Ge3Nb14N12 [P-6m2] / DFT-PBEsol / density 8.38 g/cm³ / energy above competing phases 84 meV/atom / states at Fermi level 0.32 per eV per atom
VW3C4 [P63/mmc] / DFT-r2SCAN / volume 10.0 Å³/atom
LiAl2TaW2N6 [Cmcm] / DFT-r2SCAN / volume 9.2 Å³/atom
KCuTe [P6$_{3}$/mmc] / an optimally tuned hybrid with spin-orbit coupling / calculated band gap 2.25 eV
La2NiCu2 [Cmcm], (010) surface, no spin / DFT-r2SCAN / work function 2.59 eV
Ge$_{23}$RuN$_{32}$(100) surface [P$\bar{4}$3m] / DFT-r2SCAN / work function 5.72 eV
NdNiAl(101) surface [Pnma] / the study of adsorption in BEEF-vdW (on RPBE's structures) / spread of the adsorption energy of N over BEEF-vdW's ensemble 0.34 eV
PtGa [P213], (201) surface / DFT-r2SCAN / surface energy 1.34 J/m2
Zr$_{2}$Si$_{3}$Te [Cmcm] / DFT-r2SCAN / calculated band gap 0.00 eV
Ta$_{2}$Pb [P4/nmm] / DFT-r2SCAN / net moment 0.00 μB/atom
HgSi$_{2}$O$_{4}$(0001) surface [R$\bar{3}$m] / DFT-r2SCAN (remark: may be polar) / surface energy 1.40 J/m2
layered LiCrO$_{2}$ [R$\bar{3}$m] / DFT-r2SCAN / largest atomic moment 2.37 μB / magnetisation 0.00 T / lead of parallel spins over the best other order -66 meV per magnetic atom; vs experiment: ordered moment = 2.68 μB (for Cr, neutron diffraction)
MgMo$_{3}$B$_{8}$(112) surface [C2/m] / DFT-r2SCAN / work function 4.38 eV
MgScInS$_{4}$ [P4$_{1}$22] / DFT-HSE06 / calculated band gap 3.13 eV
Ti2BeN [Cmcm], (150) surface / DFT-PBEsol / surface energy 2.00 J/m2
Y$_{2}$BeAl$_{2}$O$_{7}$ [P$\bar{4}$2$_{1}$m] / DFT-HSE06 / calculated band gap 5.90 eV